| Compound | Symmetry | Case | Method | Remark | Volume [Å³/atom] | measured |
|---|---|---|---|---|---|---|
| ferroelectric lithium niobate | R3c, rhombohedral | (0001) biaxial strain, ε = +1% | DFT-r2SCAN | - | 10.7 | unstrained LiNbO3 (R3c): volume 10.62 Å³/atom (300 K, diffraction) |
| Sn3S3Se2Te | R3 | - | r2SCAN+D3(BJ)-ATM+SOC | - | 26.0 | - |
| SnTaS3Se | P3m1, trigonal | - | rVV10 | - | 22.6 | - |
| Ag3Zn | Pm-3m, cubic | - | DFT-PBEsol | - | 16.0 | - |
| ZnPt2In | Pmm2, orthorhombic | - | HSEsol | - | 15.6 | - |
| Li2HgSnSeTe3 | Cm, monoclinic | - | PET-OMat-S (machine-learned potential) | - | 32.0 | - |
| β-cristobalite silica | I-42d, tetragonal | +1% axial strain in the [110] direction | BKS (force field) | doubtful | 17.0 | unstrained SiO2 (P3221): volume 13.03 Å³/atom (diffraction) |
| ZrTaAlC | P6_3mc, hexagonal | - | SCAN+rVV10 | - | 15.4 | - |
| SrCaLaTaO6 | Cm, monoclinic | - | DFT-HSE06 | - | 14.7 | - |
| YLu5WO12 | P1, triclinic | - | DFT-r2SCAN | - | 12.9 | - |
| TiRhAu | C2/c, monoclinic | - | DFT-r2SCAN | - | 15.6 | - |
| Li2CuPS4 | I-4 | - | DFT (LDA) | - | 17.5 | - |
| Al2S2Te | C2/m | - | PET-MAD-S 1.6+D3(BJ) (machine-learned potential) | - | 23.4 | - |
| AlB2N3 | Cmc21 | - | DFT-PBEsol | - | 7.2 | - |
| Sb2SSeTe | P2_1/m, monoclinic | (010) biaxial strain, ε = +3% | r2SCAN+D3(BJ) | - | 30.4 | - |
| Cu6SnWSe4S4 | Imm2, orthorhombic | - | vdW-DF2 | - | 23.9 | - |